Computed values

We ran DFT (r2SCAN) on Li₈InO₆ (#148) and found that its theoretical band gap is 0.00 eV. We ran r2SCAN+U on CsCuMo₃O₁₀ (#62) and found that its shear modulus is 25 GPa and its Young's modulus is 64 GPa. We ran r2SCAN+D4 on the (0001) face of rhombohedral graphite (C) and found that its work function is 4.29 eV. As measured, C (graphite (HOPG), P63/mmc) has a work function of 4.56 eV ((0001) face, UPS secondary electron cut-off). We ran r2SCAN+U on Sr₃₉LaCu₁₅CdO₆₄ (#5) and found that its formation energy is -2.32 eV per atom. When Cs₃TaO₄ (#198) is calculated with hybrid DFT (HSE06), the theoretical band gap is 5.45 eV. When a Zr₃TaC₄(311̄) slab (#12) is calculated with the study of adsorption in HSE06+D4 (starting from r2SCAN's structures), the adsorption energy of H by HSE06+D4 is -0.43 eV. We ran r2SCAN+rVV10 on K₁₆Cd₈OTe₁₅ (#2) and found that its net magnetic moment is 0.00 μB per atom. We ran DFT (r2SCAN) on Ni5Cu10C2 (P-3m1) and found that its mean surface energy of the equilibrium shape is 0.67 J/m², its share of the equilibrium shape on its main form of face is 76 %, its flatness of the equilibrium shape is 5.84, its elongation of the equilibrium shape is 1, its sphericity of the equilibrium shape is 0.56 and its formation energy of a 5 nm particle is 0.183 eV per atom.